At the HISS level, Ca2ScMoO6 (C2/m, monoclinic) shows a max. atomic spin moment m_s of 0.628 Bohr magnetons.

At the rMS-RPBEl level, Bi substituting for Zr in Ba2ZrTiO6 (P4mm) (1 in 4) shows a max. atomic spin moment m_s of 0.202 Bohr magnetons.

According to HSE06, the (100) surface of V2Se3 (P-1) (12.3 Å film) (remark: not the ground state) has a max. atomic spin moment m_s of 2.087 Bohr magnetons.

According to r²SCAN, RbVP2S7 (C2, monoclinic) has a max. atomic spin moment m_s of 1.806 Bohr magnetons.

According to HSE12, a thin film exposing the (100) face of Rb2NaMnF6 (thickness ≈ 12 Å) has a max. atomic spin moment m_s of 3.483 Bohr magnetons.

According to r²SCAN+D3(BJ)-ATM, a substitutional N impurity at the O site (site 1 of 2) in LuH2O2Cl (Pnma, orthorhombic) (substitution level 1/16) (remark: doubtful: the result may have an error that comes from the set-up or the analysis) has a max. atomic spin moment m_s of 0.267 Bohr magnetons.

At the r²SCAN level, V5S8 (C2/m) shows a max. atomic spin moment m_s of 1.952 Bohr magnetons. In experiments on it, the ordered moment is 1.5 μB (for V, neutron diffraction).

At the PBEsol+U+SOC level, Ba2UMnO6 (Fm-3m, cubic) (remark: doubtful: the moment doesn't fit the electron count, so bands are partly filled on this k-mesh) shows a max. atomic spin moment m_s of 3.685 Bohr magnetons and a maximum absolute local orbital moment of 0.891 Bohr magnetons.

At the HISS level, the (010) CuMnBiSe3 surface (P21/m, monoclinic) (film thickness 5.9 Å) (remark: not the ground state) shows a max. atomic spin moment m_s of 4.330 Bohr magnetons.

According to r²SCAN+rVV10, a substitutional Zr impurity at the Nb site in NbVO5 (Pnma, orthorhombic) (substitution level 1/4) has a max. atomic spin moment m_s of 0.271 Bohr magnetons.

According to PBEsol+U, the (001) UCrO4 surface (P21/c, monoclinic) (film thickness 10.7 Å) has a max. atomic spin moment m_s of 2.734 Bohr magnetons.

According to LDA, Cs2MoOBr5 (I4mm) has a max. atomic spin moment m_s of 0.902 Bohr magnetons.

According to PBEsol, Re substituting for W in wolframite-type MgWO4 (P2/c) (1 in 4) (remark: doubtful: two programs disagree under PBEsol) has a max. atomic spin moment m_s of 0.411 Bohr magnetons.

At the HSE06 level, the (110) ZrRuFeSn surface (F-43m, cubic) (film thickness 11.1 Å) shows a max. atomic spin moment m_s of 2.776 Bohr magnetons.

According to EV93, ZnMn2SnO6 (R3, rhombohedral) has a max. atomic spin moment m_s of 4.228 Bohr magnetons.

At the LDA level, rhombohedral BiFeO3 (R3c) shows a max. atomic spin moment m_s of 3.487 Bohr magnetons. When it is measured, the ordered moment is 3.7 μB (perovskite, for Fe, neutron diffraction).

At the rev-vdW-DF2 level, an atomically thin sheet of PuOI (P4/nmm, tetragonal) (1L nanosheet) shows a max. atomic spin moment m_s of 4.995 Bohr magnetons.

At the HSE06 level, the (001) FeGeO3 clinopyroxene surface (film thickness 7.5 Å) shows a max. atomic spin moment m_s of 3.597 Bohr magnetons.

At the HSE06 level, VH4O2ICl (Cm, monoclinic) (remark: not the ground state) shows a max. atomic spin moment m_s of 2.232 Bohr magnetons.

At the HSEsol level, the (11-20) Eu2H3Br surface (P-3m1, trigonal) (film thickness 7.9 Å) shows a max. atomic spin moment m_s of 6.736 Bohr magnetons.

At the HISS level, KH2NiPO5 (Pmn21) shows a max. atomic spin moment m_s of 1.787 Bohr magnetons.

At the r²SCAN level, InCrBF6 (P1, triclinic) shows a max. atomic spin moment m_s of 3.179 Bohr magnetons.

According to HISS, the (110) MnZn2N3 surface (Cmc21, orthorhombic) (film thickness 9.4 Å) (remark: not the ground state; doubtful: the result may have an error that comes from the set-up or the analysis) has a max. atomic spin moment m_s of 2.296 Bohr magnetons.

According to PBEsol, the (10-10) CdCo2F6 surface (P-31m, trigonal) (film thickness 9.0 Å) has a max. atomic spin moment m_s of 2.608 Bohr magnetons.